{"formula": "BaO", "sg": "P6₃/mmc", "case": "initially wurtzite", "xc": "r²SCAN", "remark": "without LO-TO splitting", "highest-frequency Γ mode without LO–TO splitting [cm⁻¹]": 252, "lab value": "BaO (Fm-3m): highest zone-centre phonon 146 cm⁻¹ (infrared TO mode)"}
{"formula": "TaZr₂Mn", "sg": "Immm", "case": "same cell size and shape as TaNb₂Mn", "xc": "r²SCAN", "minimum optical phonon frequency ω_min at the Γ point (imaginary modes negative) [cm⁻¹]": 109.4}
{"formula": "Ca₂RhAgGa", "sg": "Imm2", "case": "same cell size and shape as Ca₂RhCuGa", "xc": "HSE", "minimum optical phonon frequency ω_min at the Γ point (imaginary modes negative) [cm⁻¹]": 90.25}
{"formula": "Li₂BaCaAs₂", "sg": "P3̄m1", "xc": "PET-OMat-S (machine-learned potential)", "C44 [GPa]": 31.34, "VRH Poisson's ratio": 0.206, "polycrystalline longitudinal elastic wave velocity vl [km/s]": 4.489, "polycrystalline shear wave velocity [km/s]": 2.730, "Debye temperature ΘD from the average sound velocity [K]": 311.6}